YAu in Cmcm, No. 63 by r2SCAN+SOC -> atomic volume 23.6 Å3/atom; vs experimental value: YAu (Pm-3m): volume = 22.54 Å³/atom (diffraction)
AuCoS2 in P2/c, No. 13 by LDA -> theoretical ε(lowest unoccupied) − ε(highest occupied) 0.000 eV
ilmenite zinc metastannate, Se(Sn) defect, 1-in-8 replacement by vdW-DF3-opt1 (remark: doubtful: it includes the strain energy of another functional's geometry) -> ΔE_sub 3.97 eV
Ca2Pt2Pd2P3 in I-4m2, No. 119, neutral Pd(P) defect (4-fold site), 36-atom cell, chemical potentials of the pure elements by OFR2 (remark: doubtful: it includes the strain energy of another functional's geometry) -> formation energy 3.11 eV